We ran HISS on Cr2BaO5 (space group Pmmn, No. 59) and found that its theoretical minimum direct energy gap is 3.916 eV and its highest spin moment of any atom is 1.654 μB.

We ran PBE0-1/3 on CaGeC2O6 (space group R-3, No. 148) (at the lattice parameters of CaSnC2O6) and found that its theoretical minimum direct energy gap is 6.604 eV and its median optical excitation energy is 10.57 eV.

When Au2Cs4PSb (space group Amm2, No. 38) is calculated with TM, the theoretical minimum direct energy gap is 1.065 eV.

When CdMgGe (space group F-43m, No. 216) (under uniaxial strain of +2.25% in the [111] direction) is calculated with HISS (remark: doubtful: the gap is so narrow that the bands may be crossed or inverted), the theoretical minimum direct energy gap is 0.618 eV.

When MgC2 (space group P42/mnm, No. 136) is calculated with evGW@r2SCAN, the theoretical minimum direct energy gap is 5.595 eV.

When ScAl6BAs8 (space group P3m1) is calculated with MGGAC, the theoretical minimum direct energy gap is 0.930 eV.

When SnGe4SiN8 (space group Pm, No. 6) (+5.4% [100]/[010] shear strain) is calculated with HSE06@PBE, the theoretical minimum direct energy gap is 3.337 eV.

We ran DFT (PBEsol) on MgO (space group R3m, No. 160) (at the lattice parameters of ZnO) and found that its theoretical minimum direct energy gap is 3.564 eV. As measured, unstrained MgO (rocksalt, Fm-3m) has a band gap of 7.5 eV (approximate value).

When Xe (space group P63/mmc, No. 194) (external pressure of 1.5 GPa) is calculated with LDA+SOC, the theoretical minimum direct energy gap is 5.384 eV. Experimentally, Xe (Fm-3m) at ambient pressure has a band gap of 9.3 eV (exciton series limit in absorption and reflection).

When MgBa2N6C6O6 (space group R-3, No. 148) is calculated with r2SCAN meta-GGA, the theoretical minimum direct energy gap is 4.704 eV.

When In2GeF4 (space group I4/mmm, No. 139) is calculated with evGW0@r2SCAN, the theoretical minimum direct energy gap is 3.111 eV and the median optical excitation energy is 5.234 eV.

When Rb2TaSBr5 (space group I4mm) is calculated with GW (G₀W₀@r2SCAN), the theoretical minimum direct energy gap is 3.963 eV.

When GeClBr (space group C2/m, No. 12) (external pressure of 2 GPa) is calculated with DSH, the theoretical minimum direct energy gap is 3.600 eV.

We ran r2SCAN meta-GGA on TaZrScO6 (space group P42nm, No. 102) and found that its theoretical minimum direct energy gap is 3.892 eV.

When AlGaPAs (space group Pmm2, No. 25) (ε_biax = -3% in the (001) plane, all other strains zero) is calculated with HSE06 hybrid DFT, the theoretical minimum direct energy gap is 2.147 eV.

We ran HSE06 hybrid DFT on YAG (Y3Al5O12) (space group Ia-3d) and found that its theoretical minimum direct energy gap is 6.274 eV. Experimentally, Y3Al5O12 (Ia-3d) has an optical gap of 6.2 eV (garnet, approximate, ultraviolet absorption).